Q: What does DD-RSH-CAM give for gallium substituting for zirconium in monoclinic zirconia (substitution level 1/8)?
A: The maximum local spin moment is 0.797 μ_B.

Q: What does OFR2 give for selenium substituting for tellurium in Hf3S5Te [P3m1, trigonal] (substitution level 1/4) (remark: doubtful)?
A: The DOS within ~0.4 eV of E_F is 0.166 states/eV per atom.

Q: What does HISS+SOC give for antimony substituting for arsenic in scheelite-type lanthanum arsenate (substitution level 1/10) (remark: doubtful: the cell isn't fully relaxed)?
A: The computed maximum gap around the Fermi energy is 6.959 eV and the computed energy gap between occupied and unoccupied states is 6.959 eV.

When bulk LiBr (Fm-3m) is measured, the optical gap is 7.2 eV (lowest absorption peak).
Task: estimate the HSE06 result for the (10-10) surface of wurtzite LiBr [P63mc] (10.7 Å film).
Answer: computed energy band gap 6.04 eV

Task: estimate the HSE03 result for a (110)-oriented surface of ordered Zr0.8Ti0.2N [I4/m, tetragonal] (t_film = 20.1 Å).
Answer: computed energy band gap 0.00 eV

Task: estimate the HSE06 result for a neutral platinum antisite on the selenium site in HfPtS2Se2 [P-3m1, trigonal] (24-atom cell, chemical potentials of the pure elements) (remark: doubtful: it includes the strain energy of another functional's geometry).
Answer: defect formation enthalpy ΔH_f 1.54 eV

Task: estimate the r²SCAN result for a (0001)-oriented surface of Al3Ti4 [P63/m, hexagonal] (t_film = 9.0 Å).
Answer: computed energy band gap 0.00 eV

Q: What does HSE06+D3(BJ) give for oxygen substituting for fluorine (site 1 of 4) in Au3F8 [P21/c, monoclinic] (dopant: O, 3.12%)?
A: The DOS within ~0.4 eV of E_F is 0.191 states/eV per atom.

Q: What does mBEEF give for a (11-20)-oriented surface of CrMo2N4V [P-6m2, hexagonal] (t_film = 4.1 Å)?
A: The work function is 4.07 eV.

Q: What does HSE06 give for a neutral cadmium vacancy defect (site 2 of 2) in ordered Mg0.375Cd0.25Zn0.375O [Pm, monoclinic] (supercell of 32 atoms)?
A: The computed energy gap between occupied and unoccupied states is 1.254 eV, the net μ_spin per cell is 2 μ_B and the maximum local spin moment is 0.740 μ_B.

Q: What does r2SCAN+SOC give for a (100)-oriented surface of ordered InP0.4As0.6 [C2, monoclinic] (t_film = 19.0 Å) (remark: doubtful: it includes the strain energy of another functional's geometry)?
A: The surface formation energy is 0.93 J/m^2.

Q: What does r²SCAN give for a (101)-oriented surface of FeMn4Ta5 [P4/mmm, tetragonal] (t_film = 8.9 Å)?
A: The computed energy band gap is 0.00 eV.

Task: estimate the r2SCAN-L result for platinum substituting for gold in Au2Nb3 [I4/mmm, tetragonal] (substitution level 1/10) (remark: doubtful: it includes the strain energy of another functional's geometry).
Answer: substitutional energy -0.73 eV

Q: What does r²SCAN give for Br5CsSn2 [I4/mcm, tetragonal]?
A: The formation energy per atom is -1.29 eV per atom.

Task: estimate the r²SCAN result for a (010)-oriented surface of Hf2Se3 [P21/m, monoclinic] (t_film = 3.7 Å).
Answer: work function 4.43 eV

Task: estimate the r²SCAN result for neutral interstitial gallium in CoGa3Ge2La3 [P31m, trigonal] (supercell of 27 atoms).
Answer: largest atomic shift in the host crystal 1.315 Å

Q: What does PBEsol give for AuIn4IrSr2 [Amm2, orthorhombic]?
A: The computed energy band gap is 0.00 eV.

Q: What does mBEEF give for silicon substituting for gallium (site 6 of 8) in ordered GaP0.75As0.25 [R3m, rhombohedral] (substitution level 1/24)?
A: The computed energy gap between occupied and unoccupied states is 0.000 eV.

Task: estimate the EAM (force field) result for CoNi3Pt2 [P3m1, trigonal] (remark: without LO-TO splitting).
Answer: maximum zone-center phonon frequency (no LO-TO splitting) 296 cm^-1

Task: estimate the r²SCAN result for CdO3Zn2 [Cmc21, orthorhombic].
Answer: length of lattice vector a 10.14 Å, lattice parameter b 5.851 Å, unit-cell parameter c 5.342 Å, volumetric mass density 6.100 g/cm^3, average nearest-neighbor distance 2.010 Å and minimum atomic pair distance r_min 1.969 Å

Task: estimate the r²SCAN result for a neutral iron vacancy defect in Fe2O5Zr [Cmcm, orthorhombic] (supercell of 48 atoms).
Answer: average displacement of first-nearest-neighbor atoms away from the defect site 0.180 Å and largest atomic shift in the host crystal 0.380 Å

Task: estimate the HSE06+D3(BJ) result for aluminum substituting for platinum in PtSe4Sn [P-3m1, trigonal] (dopant: Al, 12.5%).
Answer: computed energy gap between occupied and unoccupied states 0.000 eV

Task: estimate the PBEsol result for a (10-10)-oriented surface of Al2Ti [P63/mmc, hexagonal] (t_film = 4.4 Å).
Answer: surface formation energy 1.64 J/m^2

Task: estimate the PBE0 result for sulfur substituting for chlorine in Cl2H4O2V [C2/m, monoclinic] (substitution level 1/10) (remark: not the ground state).
Answer: computed energy gap between occupied and unoccupied states 2.016 eV, net μ_spin per cell 14 μ_B and maximum local spin moment 2.416 μ_B